Simulation summary

Formula  Symmetry  System  Theory  Remark  Result  measured
Gd$_2$SiO$_4$Te  No. 57  -  r2SCAN  -  rms displacement along one axis at 298 K (Gd) 0.078 Å; rms displacement along one axis at 298 K (Si) 0.063 Å; rms displacement along one axis at 298 K (O) 0.080 Å; rms displacement along one axis at 298 K (Te) 0.084 Å  -
MgMnTeO$_6$  No. 149  -  r²SCAN+U  -  vibrational free energy (50 K) 79 meV/atom; vibrational free energy (100 K) 78 meV/atom; vibrational free energy (200 K) 73 meV/atom; vibrational free energy (298 K) 61 meV/atom; vibrational free energy (600 K) -10 meV/atom; vibrational free energy (1000 K) -156 meV/atom  -
BaSr$_2$As$_2$  No. 164  -  r²SCAN+rVV10  -  volume 35.8 Å³ per atom  -
ZnBeSe2  Pna21  at 300 K  r2SCAN  -  cubic forces at classical thermal displacements percent of harmonic 18; four phonon percent of heat carrying phonons scattering 8; tunnelling percent of conductivity 1  -
zinc-blende GaN  -  -  r2SCAN  -  band gap's slope at 300 K (by thermal expansion) -0.09 meV/K; band gap's zero point shift (by thermal expansion) -50 meV; band gap's shift at 300 K (by thermal expansion) -62 meV  -
LiBeN  No. 14  -  r2SCAN  -  volume 8.4 Å³ per atom  volume = 8.58 Å³/atom (diffraction)
Ca(OH)Cl  P63mc  -  r2SCAN  -  powder d 0.51 pm/V; largest d with pump and harmonic polarised alike 1.11 pm/V; Miller ratio 0.093 pm/V  -
HgCdSe2  P3m1  holes  r²SCAN + SOC  The undoped crystal's own electrons and holes change the coefficient by 10 μV/K or more up to 10¹⁹ per cm³ at 300 K, up to 10¹⁹ at 600 K and up to 10²⁰ at 900 K, and the second set's often at heavier doping and lower temperature too. Those values, of which some even have their sign reversed, hang on the gap, and on giving electrons and holes the same relaxation time. r2SCAN usually makes a gap too narrow. HSE06 gives these bands a gap of 0.47 eV  highest power factor over relaxation time (with a coefficient of at least 100 microvolt per K, 300 K) 5.0 ×10¹⁰ W/(m K² s); highest power factor over relaxation time (with a coefficient of at least 100 microvolt per K, 600 K) 18 ×10¹⁰ W/(m K² s)  -
MgP$_4$  No. 14  negative charge carriers (e⁻)  r²SCAN + SOC  The undoped crystal's own electrons and holes change the coefficient by 10 μV/K or more up to 10¹⁸ per cm³ at 900 K, and the second set's often at heavier doping and lower temperature too. Those values hang on the gap, and on giving electrons and holes the same relaxation time. r2SCAN usually makes a gap too narrow. HSE06 gives these bands a gap of 1.20 eV  Seebeck coefficient at 600 K (doping 1e+18 per cm³) -569 μV/K; Seebeck coefficient at 600 K (doping 1e+19 per cm³) -374 μV/K; Seebeck coefficient at 600 K (doping 1e+20 per cm³) -188 μV/K; Seebeck coefficient at 600 K (doping 1e+21 per cm³) -48 μV/K  -
TbRhSi3  I4mm  -  r²SCAN + SOC  The undoped crystal's own electrons and holes change the coefficient by 10 μV/K or more up to 10²¹ per cm³ at 300 K, up to 10²¹ at 600 K and up to 10²¹ at 900 K, and the second set's often at heavier doping and lower temperature too. Those values hang on the overlap, and on giving electrons and holes the same relaxation time. In the DFT code and without spin-orbit coupling, HSE06 gives these bands no gap  undoped Seebeck coefficient with scattering by density of states (300 K) 8 μV/K; undoped Seebeck coefficient with scattering by density of states (600 K) 12 μV/K; undoped Seebeck coefficient with scattering by density of states (900 K) 13 μV/K  -
BaI$_2$·2H$_2$O  No. 15  -  r2SCAN  -  energy above hull 0.0 meV/atom; cohesive energy 3.60 eV/atom; density 4.18 g/cm³; formation energy with spin-orbit coupling -1.419 eV/atom  density = 4.205 g/cm³, formation enthalpy = -1218 kJ/mol for BaI2(H2O)2 (monoclinic, 298 K)
CsTmCoS3  Cmcm  at 300 K  r²SCAN+rVV10  -  frequency below which heat is carried in 100 nm grains (50%) 62 cm-1; frequency below which heat is carried in 100 nm grains (90%) 130 cm-1  -
SrAgAs  No. 194  -  r2SCAN  -  vibrational free energy (50 K) 20 meV/atom; vibrational free energy (100 K) 13 meV/atom; vibrational free energy (200 K) -14 meV/atom; vibrational free energy (298 K) -53 meV/atom; vibrational free energy (600 K) -217 meV/atom; vibrational free energy (1000 K) -495 meV/atom  -
MgSnF4  P-1  electrons  HSE06 + SOC  -  Seebeck coefficient at 300 K (doping 1e+18 per cm³) -655 μV/K; Seebeck coefficient at 300 K (doping 1e+19 per cm³) -458 μV/K; Seebeck coefficient at 300 K (doping 1e+20 per cm³) -266 μV/K; Seebeck coefficient at 300 K (doping 1e+21 per cm³) -104 μV/K  -
Sr$_4$Zr$_3$O$_{10}$  No. 139  negative charge carriers (e⁻)  HSE06 + SOC  -  Seebeck coefficient at 900 K (doping 1e+18 per cm³) -603 μV/K; Seebeck coefficient at 900 K (doping 1e+19 per cm³) -405 μV/K; Seebeck coefficient at 900 K (doping 1e+20 per cm³) -214 μV/K; Seebeck coefficient at 900 K (doping 1e+21 per cm³) -90 μV/K  -
Co(H$_3$PO$_4$)$_2$(H$_2$PO$_4$)$_2$  No. 2  -  r²SCAN+U+rVV10  -  calculated least direct gap 3.90 eV  -